Calculated properties

compound & space group & theory & remark & result & experimental value \\
\hline
C14 Cr$_{2}$Ti & P6$_{3}$/mmc, no. 194 & AM05 & - & unit cell dimension a 4.820 Å; cell parameter along the c axis 7.738 Å & a = 4.932 Å (hexagonal) \\
Heusler FeCo$_{2}$Si & - & DFT-LDA & - & unit cell dimension a 5.484 Å & a = 5.64 Å (Heusler) \\
spinel ZnCr2S4 & Fd-3m & HSEsol & - & spin moment of chromium 2.80 μ_B & - \\
Fe2As & P4/nmm & DFT (r2SCAN) & - & formation enthalpy -0.03 eV atom⁻¹ & - \\
covellite cupric sulfide & - & RPBE & without LO-TO splitting & top zone-centre optical mode 418 cm^-1 & CuS (hexagonal, P63/mmc): highest zone-centre phonon = 474 cm⁻¹ (film, Raman spectroscopy) \\
scheelite-type potassium metaperiodate & - & revPBE & of the electrons alone, at long wavelengths & refractive index 1.55; Δn 0.0214 & refractive index = 1.6205 (tetragonal, at 589 nm) \\
antifluorite K2Se & Fm-3m & PBE0 & - & calculated E$_{g}$^dir 3.77 eV & - \\
rutile zinc difluoride & - & HSEsol & - & bulk modulus 120 GPa & bulk modulus = 105 GPa \\
orthorhombic FeLuO$_{3}$ & - & PBE0 & - & calculated E$_{g}$^dir 4.46 eV & optical gap = 2.06 eV (orthorhombic perovskite, powder, UV-visible absorbance) \\
cubic uranium mononitride & - & revPBE+D3 & - & unit cell dimension a 4.814 Å & a = 4.88 Å (face-centred cubic) \\
Be & P63/mmc & vdW-DF3-opt2 & - & unit cell dimension a 2.257 Å; cell parameter along the c axis 3.546 Å & a = 2.286, c = 3.583 Å (hcp, 291 K) \\
NdPt2 & Fd-3m & optB88-vdW & - & V/N 19.8 Å3/atom & volume = 18.98 Å³/atom (diffraction) \\